Computed values

GGA-PBEsol run on tungsten disulfide, nanosheet finished: CBM depth below vacuum = 3.8 eV
GGA-PBEsol run on chromium oxybromide, nanosheet finished: IP = 5.1 eV
LDA run on ordered Hf₀.₇₅Ti₀.₂₅C in R3̄m, neutral vacancy on the Hf sublattice (VHf) (site 2 of 2), 32-atom cell finished: N(E) within ~0.4 eV of E_F = 0.293 states/eV per atom
rev-vdW-DF2 run on ordered W₀.₅Mo₀.₅Se₀.₅Te₁.₅ in Pm, nanosheet, 2 layers (remark: doubtful) finished: IP = 5.2 eV
r²SCAN run on ordered Ga₀.₅Al₀.₂₅In₀.₂₅Sb in Pm (remark: doubtful: it includes the strain energy of another functional's geometry) finished: GaAlSb₂–GaInSb₂ mixing energy (P3m1 endmembers as reference) = 0.650 meV per atom
HSE06@PBE run on ordered LiCl₀.₅Br₀.₅(110) slab in P4/mmm, 21.4 Å film finished: IP = 7.7 eV
GGA-PBEsol run on FeCoB₂ in Pmn2₁ (remark: doubtful: it includes the strain energy of another functional's geometry) finished: E_form = -0.4 eV per atom
PBE0@PBE run on ordered Mg₀.₅Cd₀.₅Cl₂ in P2/c, nanosheet, 1 layer finished: IP = 9.3 eV
RPBE run on Ce₃ZrO₈ in Pm3̄m (remark: doubtful: it includes the strain energy of another functional's geometry) finished: E_form = -3.2 eV per atom
GGA-PBE run on CdO in Fm-3m, (001) surface, 4.8 Å film finished: calculated energy band gap = 0.0 eV; vs experiment: bulk CdO (Fm-3m): optical gap 2.5 eV
r²SCAN run on In₂GaAs₂Sb in P3m1 finished: N(E) within ~0.4 eV of E_F = 0.059 states/eV per atom
PBE+D3(BJ) run on BiSb₃Se₂Te₄, nanosheet finished: CBM depth below vacuum = 4.4 eV
GGA-PBEsol run on Ti₂PdZn in P4/mmm, neutral Pd antisite on the Zn site (PdZn), under +2% of biaxial strain in the (001) plane, 32-atom cell finished: N(E) within ~0.4 eV of E_F = 1.185 states/eV per atom
GGA-PBE run on niobium diarsenide in C2/m finished: volume per atom = 18 Å³/atom; vs experiment: volume 18.01 Å³/atom (295 K, diffraction)
GGA-PBEsol run on delta′-NbN in P63/mmc, (10-10) surface, 10.2 Å film finished: vacuum work function = 3.7 eV; vs experiment: NbN (phase not stated): work function 3.92 eV
GGA-PBEsol run on ordered Cd₀.₅Hg₀.₅Se₀.₅Te₀.₅(112̄0) slab in P3m1, 8.8 Å film finished: IP = 5.4 eV
GGA-PBEsol run on β-platinum(II) iodide(001) slab in P2₁/c, 6.7 Å film finished: IP = 5.5 eV
GGA-PBEsol run on beta-molybdenum diboride in R3̄m, Re-on-Mo substitution (ReMo), 12.5% Re finished: N(E) within ~0.4 eV of E_F = 0.271 states/eV per atom
LDA run on fluorite-type CoSi2 in Fm-3m, Ga substituting for Si, 1 in 16 (remark: doubtful: it includes the strain energy of another functional's geometry) finished: ΔE_sub = 0.7 eV
LDA run on MnNiAl₂(110) slab in P4/mmm, 7.8 Å film finished: N(E) within ~0.2 eV of E_F = 0.575 states/eV per atom, spin polarization around the Fermi energy = -18.75 %, maximum local spin moment = 2.489 μ_B
GGA-PBEsol run on Bi₂InSbTe₆, nanosheet finished: lattice parameter a = 4.291 Å, unit cell dimension b = 7.371 Å, thickness d from the bottommost to the topmost atom = 7.403 Å
r2SCAN+D3(BJ) run on potassium tetrafluorogallate in I4̄m2, In-on-Ga substitution (InGa), 1 in 5 finished: calculated widest band gap in the vicinity of the Fermi level = 5.641 eV, calculated E_LUMO − E_HOMO = 5.641 eV
GGA-PBE run on platinum disulfide, nanosheet finished: CBM depth below vacuum = 4.6 eV
GGA-PBE run on CaGaAl₂As(112̄0) slab in P3m1, 4.2 Å film finished: average distance from each atom to its closest neighbor = 2.638 Å, film thickness (nucleus to nucleus) = 3.028 Å, shortest interatomic distance = 2.511 Å
rev-vdW-DF2 run on BaMgSi(100) slab in P4/nmm, 6.9 Å film finished: N(E) within ~0.2 eV of E_F = 0.418 states/eV per atom
GGA-PBEsol run on TaWCN in Cm finished: E_form = -0.7 eV per atom
PBE+D3 run on ordered AlP₀.₅As₀.₅(010) slab in Cm, 6.0 Å film finished: IP = 5.3 eV
optB88-vdW run on ordered MoS₀.₅SeTe₀.₅ in P3m1, vanadium-on-Mo substitution (next to 3 S and 3 Se), 25% V (remark: doubtful: the moment doesn't fit the electron count, so bands are partly filled on this k-mesh) finished: total spin magnetic moment of the cell = 0.778 μ_B, maximum local spin moment = 0.860 μ_B
MACE-MPA-0 (machine-learned potential) run on YScN₂ in C2/m, neutral interstitial Y (Yᵢ), 32-atom cell, from the pure elements finished: formation enthalpy = 5.5 eV
LAK run on GeSb₂STe₃ in R3m, nanosheet, 2 layers (remark: doubtful) finished: CBM depth below vacuum = 4.2 eV
HSE06@PBE run on α-germanium telluride(112̄0) slab in R3m, 6.2 Å film finished: calculated energy band gap = 0.8 eV; vs experiment: bulk GeTe (R3m): optical gap 0.5 eV
rev-vdW-DF2 run on B₂CSe in R3m, nanosheet, 3 layers finished: IP = 4.1 eV